DFT results

rev-vdW-DF2 predicts that 2H-CrSe<sub>2</sub> (-2% biaxial strain in the (0001) plane) has a theoretical bandgap of 0.73 eV. Experimentally, CrSe2 (1H (trigonal prismatic) monolayer, P63/mmc) has a band gap of 0.75 eV (monolayer, film, nanostructure, scanning tunneling spectroscopy).
PBE0 predicts that BiInSe<sub>2</sub>Te (space group #160) has a theoretical bandgap of 1.28 eV.